GGA-PBEsol predicts that HfZrTiNi (space group I4/mmm) has a volume of 17.4 Å³ per atom.
r²SCAN gives HfMoSb4 (space group #8) a volume of 23.1 Å³ per atom.
r²SCAN+D3(BJ) gives KRhTe2 (space group #164) a volume of 27.6 Å³ per atom.
GGA-PBEsol gives weberite-type Y3TaO7 (space group #20) a volume of 13.1 Å³ per atom. As measured, it has a volume of 13.17 Å³/atom (diffraction).
r²SCAN gives ScAgGa (space group #189) a volume of 18.3 Å³ per atom.
r²SCAN gives BaSrIr2O6 (space group #156) a volume of 14.5 Å³ per atom.
MACE-MPA-0 (machine-learned potential) predicts that gamma′-Pt3Al has a volume of 15.1 Å³ per atom.
r²SCAN gives ZrTaNb9 (space group #8) a volume of 18.4 Å³ per atom.
rVV10 predicts that ScSb5Se3Te6 (space group Cm) has a volume of 31.8 Å³ per atom.
HSE predicts that MgLaZnIn (space group #216) has a volume of 24.7 Å³ per atom.
r²SCAN predicts that Mg4CdHgZn2Se8 (space group #6) has a volume of 26.0 Å³ per atom.
r²SCAN predicts that BaSrZn4AlSn3 (space group I212121) has a volume of 23.9 Å³ per atom.
GGA-PBEsol predicts that Cs3AgAuI (space group C2/c) has a volume of 51.0 Å³ per atom.
MACE-MPA-0 (machine-learned potential) gives CsHgBrI2 (space group #11) a volume of 51.3 Å³ per atom.
N12-SX predicts that Ta6PdPt (space group Pm-3) has a volume of 17.5 Å³ per atom.
r²SCAN gives La8AsP3Se4 (space group #5) a volume of 28.4 Å³ per atom.
r²SCAN predicts that ScMnGe (space group #62) (remark: not the ground state) has a volume of 17.6 Å³ per atom.
vdW-DF2 predicts that ordered Cd0.25Hg0.75Te (space group #121) has a volume of 40.6 Å³ per atom.
r²SCAN gives Ni2CuAl (space group #47) a volume of 11.3 Å³ per atom.
r²SCAN gives ScAgZnAl (space group #216) a volume of 16.9 Å³ per atom.
HSE predicts that Ca2ScBiO6 (space group P21/c) has a volume of 12.8 Å³ per atom.
HSE06+D3 gives HfSnPtSe6 (space group #8) a volume of 24.6 Å³ per atom.
GGA-PBEsol gives α-PbO2-type GeO2 a volume of 9.2 Å³ per atom. When GeO2 (P42/mnm) is measured, the volume is 9.21 Å³/atom (diffraction).
WC gives AgZnPS4 (space group #82) a volume of 21.5 Å³ per atom. Experimentally, AgZnPS4 (Pna21) has a volume of 20.59 Å³/atom (diffraction).